HSE06 gives Cd2BeTe3 in Cmc21 (temperature: 300) a lattice thermal conductivity along the most conductive direction at 300 K from the Boltzmann transport equation with HSE06 of 5.32 W/mK, a direction-averaged LTC in the isotopically pure limit at 300 K (phonon BTE at the HSE06 level) of 5.12 W/mK, a relative weight of the four-phonon channel in the scattering of phonons that carry heat, from HSE06-based Boltzmann transport at 300 K of 15.6 %, a HSE06 BTE mean free path Λ_50 at 50% thermal conductivity accumulation at 300 K of 193.5 nm, a lattice thermal conductivity along the a axis at 300 K from the Boltzmann transport equation with HSE06 of 4.76 W/mK and a κ_lat along the b axis at 300 K from the phonon Boltzmann equation in HSE06 of 5.02 W/mK.

HSE06 predicts that Mg₂ZnO₃ in Immm, orthorhombic (temperature: 300) has a lattice thermal conductivity along the most conductive direction at 300 K from the Boltzmann transport equation with HSE06 of 18.94 W/mK, a direction-averaged LTC in the isotopically pure limit at 300 K (phonon BTE at the HSE06 level) of 17.08 W/mK, a relative weight of the four-phonon channel in the scattering of phonons that carry heat, from HSE06-based Boltzmann transport at 300 K of 9.5 %, a HSE06 BTE mean free path Λ_50 at 50% thermal conductivity accumulation at 300 K of 193.0 nm, a lattice thermal conductivity along the a axis at 300 K from the Boltzmann transport equation with HSE06 of 18.94 W/mK and a κ_lat along the b axis at 300 K from the phonon Boltzmann equation in HSE06 of 15.12 W/mK.

HSE06 predicts that Mg₄Sb₂O₉ in P3̄c1, trigonal has a lattice thermal conductivity along the most conductive direction at 300 K from the Boltzmann transport equation with HSE06 of 10.31 W/mK.

HSE06 predicts that CdZn₄Te₅ in P3m1, trigonal has a lattice thermal conductivity along the most conductive direction at 300 K from the Boltzmann transport equation with HSE06 of 7.67 W/mK.

HSE06 gives Mg2ZnS3 in Cc (temperature: 300) a lattice thermal conductivity along the most conductive direction at 300 K from the Boltzmann transport equation with HSE06 of 13.94 W/mK, a direction-averaged LTC in the isotopically pure limit at 300 K (phonon BTE at the HSE06 level) of 13.29 W/mK, a relative weight of the four-phonon channel in the scattering of phonons that carry heat, from HSE06-based Boltzmann transport at 300 K of 8.0 %, a HSE06 BTE mean free path Λ_50 at 50% thermal conductivity accumulation at 300 K of 110.0 nm, a lattice thermal conductivity along the a axis at 300 K from the Boltzmann transport equation with HSE06 of 13.44 W/mK and a κ_lat along the b axis at 300 K from the phonon Boltzmann equation in HSE06 of 11.61 W/mK.

HSE06 predicts that germanium(IV) selenide (GeSe₂) in I4̄2d, tetragonal has a lattice thermal conductivity along the most conductive direction at 300 K from the Boltzmann transport equation with HSE06 of 4.45 W/mK.

HSE06 gives Ca₃AlN₃ in P2₁/c, monoclinic a lattice thermal conductivity along the most conductive direction at 300 K from the Boltzmann transport equation with HSE06 of 3.42 W/mK.

HSE06 predicts that Zn2Ge3O8 in P4332 (temperature: 300) has a lattice thermal conductivity along the most conductive direction at 300 K from the Boltzmann transport equation with HSE06 of 11.87 W/mK, a direction-averaged LTC in the isotopically pure limit at 300 K (phonon BTE at the HSE06 level) of 12.02 W/mK, a relative weight of the four-phonon channel in the scattering of phonons that carry heat, from HSE06-based Boltzmann transport at 300 K of 2.6 %, a HSE06 BTE mean free path Λ_50 at 50% thermal conductivity accumulation at 300 K of 147.3 nm, a lattice thermal conductivity along the a axis at 300 K from the Boltzmann transport equation with HSE06 of 11.87 W/mK and a κ_lat along the b axis at 300 K from the phonon Boltzmann equation in HSE06 of 11.87 W/mK.

HSE06 gives zirconium disulfate (Zr(SO₄)₂) in Pnma, orthorhombic a lattice thermal conductivity along the most conductive direction at 300 K from the Boltzmann transport equation with HSE06 of 1.57 W/mK.

Measurements on GaS (P63/mmc) find a thermal conductivity of 10 W/(m K) (single crystal, in the basal plane, 295 K, steady-state heat flow). HSE06+D3 predicts that beta-GaS in P63/mmc (temperature: 300) has a lattice thermal conductivity along the most conductive direction at 300 K from the Boltzmann transport equation with HSE06 of 41.59 W/mK, a direction-averaged LTC in the isotopically pure limit at 300 K (phonon BTE at the HSE06 level) of 31.19 W/mK, a relative weight of the four-phonon channel in the scattering of phonons that carry heat, from HSE06-based Boltzmann transport at 300 K of 11.0 %, a HSE06 BTE mean free path Λ_50 at 50% thermal conductivity accumulation at 300 K of 161.9 nm, a lattice thermal conductivity along the a axis at 300 K from the Boltzmann transport equation with HSE06 of 41.59 W/mK and a κ_lat along the b axis at 300 K from the phonon Boltzmann equation in HSE06 of 41.59 W/mK.

HSE06 predicts that Mg₅Se₄S in Immm, orthorhombic (temperature: 300) has a lattice thermal conductivity along the most conductive direction at 300 K from the Boltzmann transport equation with HSE06 of 5.75 W/mK, a direction-averaged LTC in the isotopically pure limit at 300 K (phonon BTE at the HSE06 level) of 5.23 W/mK, a relative weight of the four-phonon channel in the scattering of phonons that carry heat, from HSE06-based Boltzmann transport at 300 K of 11.8 %, a HSE06 BTE mean free path Λ_50 at 50% thermal conductivity accumulation at 300 K of 122.9 nm, a lattice thermal conductivity along the a axis at 300 K from the Boltzmann transport equation with HSE06 of 5.75 W/mK and a κ_lat along the b axis at 300 K from the phonon Boltzmann equation in HSE06 of 5.02 W/mK.

HSE06 gives MgBe2Te3 in Cc a lattice thermal conductivity along the most conductive direction at 300 K from the Boltzmann transport equation with HSE06 of 16.72 W/mK.

HSE06 gives Cu2GeSe3 in Cc a lattice thermal conductivity along the most conductive direction at 300 K from the Boltzmann transport equation with HSE06 of 3.28 W/mK.

HSE06 predicts that Mg2VN3 in Cmc21 has a lattice thermal conductivity along the most conductive direction at 300 K from the Boltzmann transport equation with HSE06 of 36.60 W/mK.

HSE06 gives Ga₂GeO₅ in Pnnm, orthorhombic a lattice thermal conductivity along the most conductive direction at 300 K from the Boltzmann transport equation with HSE06 of 5.30 W/mK.

HSE06 predicts that corundum-type lutetium sesquisulfide (temperature: 300) has a lattice thermal conductivity along the most conductive direction at 300 K from the Boltzmann transport equation with HSE06 of 7.31 W/mK, a direction-averaged LTC in the isotopically pure limit at 300 K (phonon BTE at the HSE06 level) of 6.34 W/mK, a relative weight of the four-phonon channel in the scattering of phonons that carry heat, from HSE06-based Boltzmann transport at 300 K of 6.2 %, a HSE06 BTE mean free path Λ_50 at 50% thermal conductivity accumulation at 300 K of 117.1 nm, a lattice thermal conductivity along the a axis at 300 K from the Boltzmann transport equation with HSE06 of 5.84 W/mK and a κ_lat along the b axis at 300 K from the phonon Boltzmann equation in HSE06 of 5.84 W/mK.

HSE06 predicts that AlCrO₃ in R3̄, rhombohedral (temperature: 300) (remark: without scattering by spins) has a lattice thermal conductivity along the most conductive direction at 300 K from the Boltzmann transport equation with HSE06 of 34.11 W/mK, a direction-averaged LTC in the isotopically pure limit at 300 K (phonon BTE at the HSE06 level) of 33.24 W/mK, a lattice thermal conductivity along the a axis at 300 K from the Boltzmann transport equation with HSE06 of 32.46 W/mK, a κ_lat along the b axis at 300 K from the phonon Boltzmann equation in HSE06 of 32.46 W/mK and a phonon thermal conductivity along c at 300 K from Boltzmann transport calculations with the HSE06 hybrid functional of 34.11 W/mK.

HSE06 gives GaAl2P3 in Imm2 (temperature: 300, grain: 20) a lattice thermal conductivity along the most conductive direction at 300 K from the Boltzmann transport equation with HSE06 of 55.22 W/mK, a direction-averaged LTC in the isotopically pure limit at 300 K (phonon BTE at the HSE06 level) of 47.38 W/mK, a relative weight of the four-phonon channel in the scattering of phonons that carry heat, from HSE06-based Boltzmann transport at 300 K of 5.3 %, a HSE06 BTE mean free path Λ_50 at 50% thermal conductivity accumulation at 300 K of 342.8 nm, a lattice thermal conductivity along the a axis at 300 K from the Boltzmann transport equation with HSE06 of 55.22 W/mK and a κ_lat along the b axis at 300 K from the phonon Boltzmann equation in HSE06 of 40.73 W/mK.

HSE06 gives Al6C3N2 in R-3m a lattice thermal conductivity along the most conductive direction at 300 K from the Boltzmann transport equation with HSE06 of 46.49 W/mK.

HSE06 gives CaSc2O4 in Pnma a lattice thermal conductivity along the most conductive direction at 300 K from the Boltzmann transport equation with HSE06 of 10.93 W/mK.

HSE06 predicts that InRhF₆ in R3̄, rhombohedral has a lattice thermal conductivity along the most conductive direction at 300 K from the Boltzmann transport equation with HSE06 of 10.72 W/mK.

HSE06 predicts that post-perovskite CaPtO₃ has a lattice thermal conductivity along the most conductive direction at 300 K from the Boltzmann transport equation with HSE06 of 47.26 W/mK and an increase in lattice thermal conductivity on isotopic purification at 300 K (HSE06) of 1.48 %.

HSE06 predicts that Sc2MoO6 in P321 (temperature: 300) has a lattice thermal conductivity along the most conductive direction at 300 K from the Boltzmann transport equation with HSE06 of 2.84 W/mK, a direction-averaged LTC in the isotopically pure limit at 300 K (phonon BTE at the HSE06 level) of 2.83 W/mK, a relative weight of the four-phonon channel in the scattering of phonons that carry heat, from HSE06-based Boltzmann transport at 300 K of 9.0 %, a HSE06 BTE mean free path Λ_50 at 50% thermal conductivity accumulation at 300 K of 31.5 nm, a lattice thermal conductivity along the a axis at 300 K from the Boltzmann transport equation with HSE06 of 2.84 W/mK and a κ_lat along the b axis at 300 K from the phonon Boltzmann equation in HSE06 of 2.84 W/mK.

HSE06 predicts that Cd₄ZnTe₅ in I4̄, tetragonal (temperature: 300) has a lattice thermal conductivity along the most conductive direction at 300 K from the Boltzmann transport equation with HSE06 of 5.31 W/mK, a direction-averaged LTC in the isotopically pure limit at 300 K (phonon BTE at the HSE06 level) of 5.24 W/mK, a HSE06 four-phonon scattering fraction for heat-carrying modes at 300 K of 18.2 %, a HSE06 BTE mean free path Λ_50 at 50% thermal conductivity accumulation at 300 K of 209.7 nm, a lattice thermal conductivity along the a axis at 300 K from the Boltzmann transport equation with HSE06 of 5.31 W/mK and a κ_lat along the b axis at 300 K from the phonon Boltzmann equation in HSE06 of 5.31 W/mK.